Simulation summary

According to PET-OMat-S (machine-learned potential), EuSnN2 [P3m1] has a cell volume per atom of 18.5 A^3/atom. According to PBE+D3(BJ), WMoS2Se2 [P3m1] has a cell volume per atom of 18.5 A^3/atom. At the GFN1-xTB (tight binding) level, GaAlP2 [R3m] (+3% uniaxial strain along [1-100]) shows a cell volume per atom of 22.2 A^3/atom. At the DFT (LDA) level, AgSbPCl [Amm2] (at 1.5 GPa) shows a cell volume per atom of 20.2 A^3/atom. According to DFT-PBE, Ba2CoS2Br2 [I4/mmm] (spins alternating (001) planes) has a cell volume per atom of 28.0 A^3/atom. At the DFT-PBEsol level, Fe3Ni2 [Fmmm] shows a cell volume per atom of 10.8 A^3/atom. At the BLYP level, InYN2 [R3m] shows a cell volume per atom of 17.9 A^3/atom. At the DFT (r2SCAN) level, InGaPAs [R3m] shows a cell volume per atom of 24.3 A^3/atom. At the DFT-PBEsol level, D022 VPd3 [I4/mmm] (+1.2% biaxial strain in the (001) plane) shows a cell volume per atom of 14.2 A^3/atom. When unstrained VPd3 (I4/mmm) is measured, the volume is 14.34 Å³/atom (diffraction). According to DFT-PBE, CuZnS2 [Pmc21] (-2.25% uniaxial strain along [100]) has a cell volume per atom of 18.9 A^3/atom. According to SevenNet-0 (machine-learned potential), IrIn6Ge2O8 [Fm-3m] has a cell volume per atom of 16.0 A^3/atom. According to DFT-PBE, TiWRh2 [P4/mmm] has a cell volume per atom of 15.0 A^3/atom. According to DFT-PBE, Li8SrCaB4O12 [P2/m] has a cell volume per atom of 10.6 A^3/atom. At the DFT (r2SCAN) level, CsO3Cl [Pnma] (+1.2% biaxial strain in the (001) plane) shows a cell volume per atom of 22.2 A^3/atom. Measurements on unstrained CsO3Cl (R3m) find a volume of 19.67 Å³/atom (298 K, diffraction). According to PET-OMAD-S (machine-learned potential), Si [P6_3/mmc] has a cell volume per atom of 14.0 A^3/atom. When Si (Fd-3m) is measured, the volume is 20.02 Å³/atom (300 K, diffraction). According to PBE+D3(BJ), rhombohedral Al4C3 has a cell volume per atom of 11.5 A^3/atom. Experiment gives it a volume of 11.42 Å³/atom (diffraction). At the SevenNet-0 (machine-learned potential) level, Pb2ZrSnO6 [P4/mmm] shows a cell volume per atom of 14.5 A^3/atom. At the MACE-MPA-0 (machine-learned potential) level, SnS2O6 [Pa-3] shows a cell volume per atom of 15.5 A^3/atom. According to DFT-PBE, Al2S3 [R-3c] (+2% biaxial strain in the (0001) plane) has a cell volume per atom of 18.0 A^3/atom. According to DFT-PBEsol, In2Al3As4Sb [R3m] (+0.8% uniaxial strain along [11-20]) has a cell volume per atom of 26.3 A^3/atom. At the PBE+D3(BJ) level, AuGaCl4 [C2/m] shows a cell volume per atom of 23.4 A^3/atom. According to DFT-PBEsol, TlAlCO [P6_3mc] has a cell volume per atom of 13.3 A^3/atom. According to PBE+D3(BJ), Mo3ReS8 [Imm2] (+1.5% biaxial strain in the (010) plane) has a cell volume per atom of 17.6 A^3/atom. At the DFT-PBEsol level, chalcopyrite AgInS2 [I-42d] (+2% biaxial strain in the (110) plane) shows a cell volume per atom of 24.3 A^3/atom. Experimentally, unstrained AgInS2 (I-42d) has a volume of 24.16 Å³/atom (diffraction).